Simulation summary

Cu$_{2}$NiSr (space group R3m, No. 160)
functional: WC
density of states within about 0.2 eV of the Fermi level: 0.476 states/eV per atom
mean Fermi velocity: 5.229 10⁵ m/s

NbPdSi (space group P6$_{3}$/mmc, No. 194)
functional: GGA-PBEsol
bulk modulus: 206 GPa

delta′-niobium(III) nitride, (11$\bar{2}$0)-plane biaxial strain: -0.5%
functional: SCAN
volume: 10.5 Å³ per atom
observed: unstrained NbN (P63/mmc): volume 10.55 Å³/atom (diffraction)

AgHg$_{2}$InS$_{4}$ (space group I$\bar{4}$2m, No. 121)
functional: r²SCAN
theoretical smallest direct gap: 0.247 eV

Ag5Sn (space group C2), -2% biaxial strain in the (100) plane
functional: LDA
remark: doubtful
energy relative to the unstrained cell: 6.303 meV/atom

Zn2SnGeO6 (space group R3)
functional: GGA-PBEsol
mean electron effective mass: 0.21 electron masses

PbSSe$_{4}$Zn$_{4}$ (space group I$\bar{4}$m2, No. 119)
functional: r²SCAN
remark: without LO-TO splitting
highest zone-center phonon frequency: 290 cm⁻¹

ordered Sc$_{0.5}$Ga$_{0.5}$N (space group P2/m, No. 10)
functional: GGA-PBEsol
formation energy: -1.07 eV per atom

VB (space group Pnma)
functional: r²SCAN
resistivity at 300 K: 11.6 μΩ cm
observed: VB (Cmcm): resistivity 35 μΩ cm (approximate)

Ir$_{2}$Li$_{3}$Pd (space group Cmmm, No. 65), cell parameters taken from Ir$_{2}$PdZn$_{3}$
functional: HSE
lowest optical phonon at the zone centre (negative if imaginary): 26.43 cm⁻¹

NiPtSi (space group P3m1, No. 156), +3.6% axial strain in the [1$\bar{1}$00] direction
functional: HSE
volume: 13.3 Å³ per atom

HfSeH2 (space group Pmn21), -2% uniaxial strain along [100]
functional: PET-OMAD-S (machine-learned potential)
energy relative to the unstrained cell: 2.328 meV/atom
uniaxial stress, positive in tension: -3.457 GPa